Simulation summary

formula; space group; case; theory; result; measured
Mg2O4Si; Fd-3m, No. 227; -; MACE-MPA-0+D3(BJ) (machine-learned potential); volume 9.5 Å³/atom; volume 9.36 Å³/atom (diffraction)
Ga2AlP3; I-4m2; +2% biaxial strain in the (110) plane; GFN1-xTB (tight binding); "energy difference ΔE with respect to the unstrained lattice 5.541 meV per atom; direction-averaged in-plane stress σ_ip (positive for tension) 1.964 GPa"; -
CrSb (chromium antimonide); Cmcm, No. 63; -; DFT (PBE); "mean density of states in a window of roughly ±0.4 eV centred on E_F 0.583 states/eV per atom; DOS spin polarization near E_F 27.30 %; largest atomic spin magnetic moment 2.610 μB"; CrSb (hexagonal, P63/mmc): ordered moment 2.7 μB (for Cr, neutron diffraction)
MgZn3Sb2S; P4/mmm; -; PET-MAD-S 1.6 (machine-learned potential); E_f -0.06 eV per atom; -
SnPbS2 (tin lead sulfide); P4/mmm, No. 123; +3% shear strain between [110] and [001]; MACE-MPA-0 (machine-learned potential); "energy difference ΔE with respect to the unstrained lattice 1.006 meV per atom; τ 0.411 GPa"; -
Sr2BiTaO6; I4/m; -; DFT (PBE); hole eff. mass (directional harmonic avg.) 0.453 m0; -
TiMoN2; P3m1; -; PET-OMat-S (machine-learned potential); volume 10.0 Å³/atom; -
O4Sb2Sn; R-3m, No. 166; -; PBE+D3(BJ); electronic DOS g(E_F) 0.171 states/eV per atom; -
fluorite-type SiO2; Fm-3m; -; DFT (PBE); E_f -1.52 eV per atom; SiO2 (quartz, P3121): formation enthalpy -914.4 kJ/mol (298 K)
wurtzite GaN; P6_3mc, No. 186; -; GW (G₀W₀@PBE); computed E_g (direct) 2.910 eV; band gap 3.44 eV (2H, direct)
w-AsB; -; -2.4% biaxial strain in the (0001) plane; DFT (PBEsol); volume 13.0 Å³/atom; unstrained AsB (F-43m): volume 13.63 Å³/atom (diffraction)
InBNSb; Cm; at 1.5 GPa; PBE+D3(BJ); "mean density of states in a window of roughly ±0.2 eV centred on E_F 0.318 states/eV per atom; average band velocity magnitude at E_F 6.950 10⁵ m/s"; -